- CoB [Pnma, orthorhombic]: rev-vdW-DF2 spin moment per Co atom 0.00 Bohr magnetons
- V2CAs [P63/mmc]: optB86b-vdW net magnetic moment μ 0.00 μB per atom
- beta-RuP4 [P-1]: HSE06+D3 computed smallest direct gap 2.18 eV [experiment: band gap = 0.64 eV (h, triclinic, powder, 400 to 550 K, thermal gap, twice the resistivity activation energy, resistivity vs temperature)]
- KAg2SbS3 [P-1, triclinic]: AM05 volume per atom 24.6 Å^3/atom [experiment: volume = 24.70 Å³/atom (293 K, diffraction)]
- KEuSiS4 [P21]: HSE06 volume per atom 25.9 Å^3/atom [experiment: volume = 24.64 Å³/atom (170 K, diffraction)]
- orthorhombic ZnSiN2 [Pna21, orthorhombic], at the r²SCAN equilibrium geometry: G0W0@r2SCAN, plus r2SCAN's shift by spin-orbit coupling computed energy band gap 5.23 eV
- alpha-InCl [P213]: optB86b-vdW volume per atom 28.7 Å^3/atom [experiment: volume = 29.56 Å³/atom (diffraction)]
- ZnBr2 [I41/acd]: MS2 volume per atom 32.2 Å^3/atom [experiment: volume = 29.42 Å³/atom (diffraction)]
- Eu3In2P4 [Pnnm, orthorhombic]: PBE lattice constant a 6.586 Å, b-axis lattice constant 15.990 Å, c-axis lattice parameter 4.307 Å [experiment: a = 6.699, b = 16.097, c = 4.271 Å (90 K, diffraction, on the paper's own axes)]
- rock salt EuSe: r2SCAN+D4 (remark: without LO-TO splitting) highest Γ-point phonon frequency 137 1/cm [experiment: zone-centre TO phonon = 134 cm⁻¹ (cubic, 2 K, IR measurement)]
- CuCd(SeO3)2 [P21/c], on the r2SCAN structure: HSE06 computed energy band gap 4.02 eV
- chalcopyrite AgAlTe2: AM05 enthalpy of formation -0.29 eV/atom